Li$_2$TaNbO$_6$ (Fm$\bar{3}$m, cubic) by LAK → volume per atom 12 Å³ per atom
PbSnS2 (Cm), -3% biaxial strain in the (010) plane by PBE → volume per atom 25 Å³ per atom
LiRhPtBi (F$\bar{4}$3m, cubic), under an applied pressure of 6 GPa by PBEsol → volume per atom 16 Å³ per atom
InGaAlP$_3$ (P3m1, trigonal), ε_[1$\bar{1}$00] = -2.25%, uniaxial by GFN1-xTB (tight binding) → volume per atom 23 Å³ per atom
TiTa$_2$NbO$_8$ (Immm, orthorhombic), ε_[100] = +1%, uniaxial by r2SCAN → volume per atom 12 Å³ per atom
Sr$_2$SnTiO$_6$ (Fm$\bar{3}$m, cubic), under an applied pressure of 5 GPa by PET-OMat-S (machine-learned potential) → volume per atom 13 Å³ per atom
CoNiAu$_2$Sn$_4$ (C2/m, monoclinic), biaxial ε$_∥$ = -4.5%, (001) plane by r2SCAN → volume per atom 19 Å³ per atom
CaGaAlTe$_4$ (I222, orthorhombic) by MACE-MPA-0 (machine-learned potential) → volume per atom 33 Å³ per atom
H$_4$NF-I by PET-OMAD-S (machine-learned potential) → volume per atom 10 Å³ per atom [measured: volume 10.17 Å³/atom (diffraction)]
PtTa$_4$C$_4$Sn (P3m1, trigonal) by PBEsol → volume per atom 16 Å³ per atom
Ti$_2$MoN$_3$ (P$\bar{3}$m1, trigonal), under an applied pressure of 4.5 GPa by WC → volume per atom 9 Å³ per atom
ordered Pd$_2$Ge$_{0.5}$Sn$_{0.5}$ (P$\bar{6}$m2, hexagonal) by MACE-MPA-0 (machine-learned potential) → volume per atom 16 Å³ per atom
BiSbSe$_2$Te (R3m, rhombohedral), biaxial ε$_∥$ = -0.75%, (0001) plane by PBE+D3(BJ) → volume per atom 29 Å³ per atom
RuCoCdAl (P4mm, tetragonal) by MACE-MPA-0 (machine-learned potential) → volume per atom 15 Å³ per atom
CdZnSeTe (Pmm2) by rev-vdW-DF2 → volume per atom 30 Å³ per atom
ordered Ge$_{2.5}$Si$_{0.5}$N$_4$ (F$\bar{4}$3m, cubic), biaxial ε$_∥$ = -2%, (001) plane by PET-MAD-S 1.6+D3(BJ) (machine-learned potential) → volume per atom 9 Å³ per atom
K$_3$TeF (Pm$\bar{3}$m, cubic), biaxial ε$_∥$ = -2.4%, (001) plane by PET-OMat-S (machine-learned potential) → volume per atom 29 Å³ per atom
HfNbTi$_2$O$_8$ (Cmm2, orthorhombic), under an applied pressure of 10 GPa by PET-OMat-S (machine-learned potential) → volume per atom 11 Å³ per atom
ordered In$_{0.25}$Al$_{0.75}$As (Amm2, orthorhombic), biaxial ε$_∥$ = -0.5%, (010) plane by SevenNet-l3i5+D3(BJ) (machine-learned potential) → volume per atom 24 Å³ per atom
ScGaB$_2$N$_4$ (Amm2, orthorhombic) by MACE-MPA-0 (machine-learned potential) → volume per atom 9 Å³ per atom
FeZnO2 (C2/m) by revPBE (remark: not the ground state) → volume per atom 10 Å³ per atom
Ag$_2$CuSn (Pm, monoclinic), ε_[010] = +3.6%, uniaxial by PET-MAD-S 1.6 (machine-learned potential) → volume per atom 17 Å³ per atom
Sc$_2$TaVO$_8$ (I$\bar{4}$, tetragonal) by PBEsol → volume per atom 11 Å³ per atom
TaMoW2 (Pmmm) by EAM (force field) → volume per atom 16 Å³ per atom
Sr$_2$ZrHfO$_6$ (P4/mmm, tetragonal) by SevenNet-0 (machine-learned potential) → volume per atom 14 Å³ per atom
V2S5 (I4/mmm), at 1.5 GPa by PET-MAD-S 1.6 (machine-learned potential) → volume per atom 28 Å³ per atom
IrPtSi$_2$ (Pmn2$_1$, orthorhombic) by PBEsol → volume per atom 14 Å³ per atom
Co$_{10}$B$_4$CTe (I422, tetragonal) by MACE-MPA-0 (machine-learned potential) → volume per atom 9 Å³ per atom
Ge (germanium) (P4$_3$2$_1$2, tetragonal), ε_[110] = +1.2%, uniaxial by PBE → volume per atom 22 Å³ per atom [measured: unstrained Ge (P43212): volume 20.45 Å³/atom (diffraction)]
RuCo$_2$PtAl$_4$ (Cmmm, orthorhombic), biaxial ε$_∥$ = -1.5%, (001) plane by PBEsol → volume per atom 12 Å³ per atom
LaTeCl (P4/nmm), -2.4% uniaxial strain along [110] by r2SCAN → volume per atom 28 Å³ per atom
MgCuNF (P3m1, trigonal) by PBE → volume per atom 14 Å³ per atom